First-principles data

KBrF4 (space group No. 140), O-for-F substitution, 1 in 16 / HSE06 / computed max. energy gap near EF 2.721 eV / computed energy of the lowest unoccupied state relative to the highest occupied state 2.483 eV / net magnetic moment of the simulation cell (spin only) 1 μB / maximum local spin moment 0.469 μB
3R-MoS2 / HSE06+D3(BJ) / computed max. energy gap near EF 1.397 eV / computed energy of the lowest unoccupied state relative to the highest occupied state 1.397 eV
delafossite CuGaO2 (space group R-3m) / TM / computed max. energy gap near EF 0.900 eV / computed energy of the lowest unoccupied state relative to the highest occupied state 0.900 eV [experimental value: band gap = 2.55 eV (powder, optical absorption)]
ZrBa6S8 (space group No. 225), neutral S vacancy (5-fold site), 30-atom cell / HSE06 (remark: doubtful: the moment doesn't fit the electron count, so bands are partly filled on this k-mesh) / computed max. energy gap near EF 2.025 eV / computed energy of the lowest unoccupied state relative to the highest occupied state 0.000 eV / net magnetic moment of the simulation cell (spin only) 1.5 μB / maximum local spin moment 0.126 μB
ZnNi4O5 (space group No. 12), neutral O vacancy (next to 4 Ni and 2 Zn), 30-atom cell / HSE06 (remark: not the ground state) / computed max. energy gap near EF 1.769 eV / computed energy of the lowest unoccupied state relative to the highest occupied state 0.250 eV / net magnetic moment of the simulation cell (spin only) 22 μB / maximum local spin moment 1.734 μB
pyrite-type GeN2 (space group No. 205) / HSE06 / computed max. energy gap near EF 3.870 eV / computed energy of the lowest unoccupied state relative to the highest occupied state 3.870 eV
ScRbTe2 (space group No. 160), neutral Rb vacancy, 28-atom cell / HSE06 / computed max. energy gap near EF 1.721 eV / computed energy of the lowest unoccupied state relative to the highest occupied state 0.000 eV
Sn5CdSe6 (space group No. 12), neutral Se-on-Sn antisite (site 3 of 3), 36-atom cell / r2SCAN / computed max. energy gap near EF 0.500 eV / computed energy of the lowest unoccupied state relative to the highest occupied state 0.000 eV
Cu2MgSiS4 (space group No. 31) / M08-SO / computed max. energy gap near EF 5.410 eV / computed energy of the lowest unoccupied state relative to the highest occupied state 5.410 eV [experimental value: band gap = 3.2 eV (powder, UV/Vis/NIR diffuse reflectance)]
Cd4S3Se (space group No. 156) / r2SCAN+D4 / computed max. energy gap near EF 1.256 eV / computed energy of the lowest unoccupied state relative to the highest occupied state 1.256 eV
Cd5SeTe4 (space group Cm) / HSE06 / computed max. energy gap near EF 1.383 eV / computed energy of the lowest unoccupied state relative to the highest occupied state 1.383 eV [experimental value: Cd5SeTe4 (alloy, F-43m): band gap = 1.43 eV (photoluminescence)]
Ga5InP6 (space group No. 6) / BEEF-vdW / computed max. energy gap near EF 1.426 eV / computed energy of the lowest unoccupied state relative to the highest occupied state 1.426 eV
AuKRbP (space group No. 40) / r2SCANh+SOC / computed max. energy gap near EF 1.539 eV / computed energy of the lowest unoccupied state relative to the highest occupied state 1.539 eV
FrAu3Se2 (space group P-3m1) / HSE06 / computed max. energy gap near EF 2.827 eV / computed energy of the lowest unoccupied state relative to the highest occupied state 2.827 eV
Al2CaBa2As4 (space group No. 2), Hg-for-Al substitution, 1 in 8 / HSE06 / computed max. energy gap near EF 0.614 eV / computed energy of the lowest unoccupied state relative to the highest occupied state 0.000 eV
ZrIn2F6 (space group No. 12), O-for-F substitution (site 1 of 2), 1 in 18 / HSE06 / computed max. energy gap near EF 1.609 eV / computed energy of the lowest unoccupied state relative to the highest occupied state 1.145 eV / net magnetic moment of the simulation cell (spin only) 1 μB / maximum local spin moment 0.139 μB
pyrite-type SnO2 (space group Pa-3), Pd substituting for Sn, 1 in 8 / PBEsol / computed max. energy gap near EF 1.098 eV / computed energy of the lowest unoccupied state relative to the highest occupied state 1.098 eV [experimental value: undoped SnO2 (rutile, P42/mnm): band gap = 3.7 eV]
In8PAs7 (space group No. 8) / HSE06 / computed max. energy gap near EF 0.529 eV / computed energy of the lowest unoccupied state relative to the highest occupied state 0.529 eV
KCdBiCl6 (space group P312), neutral Cl vacancy, 27-atom cell / mBEEF / computed max. energy gap near EF 2.237 eV / computed energy of the lowest unoccupied state relative to the highest occupied state 1.228 eV
ZnMgRb2F6 (space group No. 123) / r2SCAN / computed max. energy gap near EF 5.949 eV / computed energy of the lowest unoccupied state relative to the highest occupied state 5.949 eV
Zn3BeSe4 (space group No. 160) / HSEsol / computed max. energy gap near EF 2.797 eV / computed energy of the lowest unoccupied state relative to the highest occupied state 2.797 eV
InTl2YBr6 (space group No. 146), Pb-for-Tl substitution (site 2 of 2), 1 in 6 / TASK / computed max. energy gap near EF 1.989 eV / computed energy of the lowest unoccupied state relative to the highest occupied state 1.605 eV
K2Ti2O5 (space group C2/m), N substituting for O (next to 1 Ti), 1 in 20 / r2SCAN / computed max. energy gap near EF 1.673 eV / computed energy of the lowest unoccupied state relative to the highest occupied state 1.209 eV
Pb5SSe2Te2 (space group No. 8), Au-for-Pb substitution (next to 2 S, 1 Se and 3 Te), 1 in 15 / MS1 / computed max. energy gap near EF 0.360 eV / computed energy of the lowest unoccupied state relative to the highest occupied state 0.000 eV